Simulation summary

HSE06 predicts that Mg2OS (Pmmn) has a calculated electronic band gap of 4.36 eV. PBEsol predicts that ErPm3 (P63/mmc) has a mean linear thermal expansion coefficient at 300 K (full QHA, PBEsol) of 7.1 ×10⁻⁶ K⁻¹ and a proportion of the positive thermal expansion contribution cancelled by negative-Grüneisen phonons at 300 K in PBEsol of 6 %. HSE06 gives Ag2CeTl2S4 (C2/m) a cell volume per atom of 24.8 Å³/atom. r2SCAN gives ZnCaGe (P63/mmc) a luminous transmittance in daylight (10 nm film) of 14.7 %, a localised surface plasmon Q factor (−ε1/ε2) for 555 nm light of 0.00, an optical reflectance for 555 nm light of 60 % and an absolute reflectance anisotropy between polarizations at 555 nm of 9 points. r2SCAN gives Pd6Te (R-3m) a formation energy per atom of -0.14 eV atom⁻¹. Boltzmann equation in r2SCAN, with Al's mass set to 69.7 gives AlGaAg2S4 (I-4) (temperature: 300, mass of: Al, mass: 69.7) a relative coherence contribution to the lattice thermal conductivity at 300 K (BTE, r2SCAN, one element's mass changed) of 11.30 %, a r2SCAN BTE 4ph share of heat-carrying phonon scattering at T = 300 K with mass substitution on one element of 30.4 %, a phonon mean free path at 50% cumulative lattice thermal conductivity at 300 K (BTE, r2SCAN, one element's mass changed) of 13.9 nm, an a-axis lattice thermal conductivity κ_lat at 300 K with mass substitution on one element (r2SCAN, phonon BTE) of 1.11 W/(m·K), a κl,b (300 K, BTE, r2SCAN, mass substitution on one element) of 1.11 W/(m·K) and a c-axis lattice thermal conductivity at 300 K from the Boltzmann transport equation in r2SCAN with the atomic mass of one element altered of 0.92 W/(m·K). Boltzmann equation in r2SCAN, with In's mass set to 69.7 predicts that wolframite-type indium orthotantalate (temperature: 300, mass of: In, mass: 69.7) has a relative coherence contribution to the lattice thermal conductivity at 300 K (BTE, r2SCAN, one element's mass changed) of 2.92 %, a r2SCAN BTE 4ph share of heat-carrying phonon scattering at T = 300 K with mass substitution on one element of 3.5 %, a phonon mean free path at 50% cumulative lattice thermal conductivity at 300 K (BTE, r2SCAN, one element's mass changed) of 56.0 nm, an a-axis lattice thermal conductivity κ_lat at 300 K with mass substitution on one element (r2SCAN, phonon BTE) of 12.26 W/(m·K), a κl,b (300 K, BTE, r2SCAN, mass substitution on one element) of 9.13 W/(m·K) and a c-axis lattice thermal conductivity at 300 K from the Boltzmann transport equation in r2SCAN with the atomic mass of one element altered of 15.88 W/(m·K). HSE06 with spin-orbit coupling where it matters, at 300 K gives VZn2N3 (Cmc21) a HSE06 hole DOS mass of 1.81 m_e and an n-type DOS effective mass md* at the HSE06 level of 0.81 m_e. r2SCANh predicts that Er4Ba3O9 (R32) (remark: without LO-TO splitting) has an ω_max(Γ) of 694 cm⁻¹. r2SCAN gives LiYCu2P2 (P-3m1) a r2SCAN square-wire resistivity ρ (w = 8 nm, T = 300 K, any SOC correction included) of 162.8 μΩ-cm, a Drude momentum relaxation time of electrons at 300 K in r2SCAN, with any spin-orbit coupling correction included of 37.3 fs, a phonon contribution to the electrical resistivity at 77 K (Ziman formula) of 6.02 μΩ-cm, a plasma frequency (r2SCAN, with any SOC correction) of 1.81 eV, a temperature coefficient of the phonon-limited resistivity at 300 K (r2SCAN, with any spin-orbit correction) of 0.373 % per K and a r2SCAN electrical resistivity anisotropy ratio (max/min, including any SOC correction) of 1.03. Boltzmann equation in r2SCAN predicts that brownmillerite C2A has a relative coherence contribution to the lattice thermal conductivity at 300 K (BTE, r2SCAN) of 16.13 %, a κph anisotropy (most conductive over least conductive direction) at T = 300 K in r2SCAN of 1.33, a lowest directional κL at 300 K (r2SCAN) of 4.67 W/(m·K), a mean phonon Γ/ω (r2SCAN, 300 K) of 3.3 % and a direction-averaged lattice contribution to the thermal conductivity at 300 K from Boltzmann transport theory at the r2SCAN level of 5.46 W/(m·K). r2SCAN+rVV10 gives Nb3Sr2Li2O10 (I4/mmm) a bulk modulus B0 of 129 GPa. r2SCAN predicts that Ga2Ge2O7 (P21/c) has a formation energy per atom of -1.86 eV atom⁻¹. r2SCAN+DMFT at 600 K with a fixed double counting, paramagnetic, with an assumed rate for phonons gives Ga6Co5Mn (Immm) an electrical resistivity at 600 K from dynamical mean-field theory of 133.6 μΩ-cm. r2SCAN gives HfCa4O6 (R-3c) a Debye sound velocity of 3.37 km s⁻¹, a longitudinal sound velocity along the fastest direction of 7.56 km s⁻¹, a slowest speed of sound in any crystal direction of 2.29 km s⁻¹, a polycrystalline acoustic impedance of 27.9 MRayl and a Cahill–Watson–Pohl κL,min at T = 300 K of 1.02 W/(m·K). r2SCAN+U predicts that triclinic CuWO4 (P-1) has a bulk modulus B0 of 125 GPa. As measured, it has a bulk modulus of 139 GPa (triclinic cuproscheelite, high-pressure powder x-ray diffraction).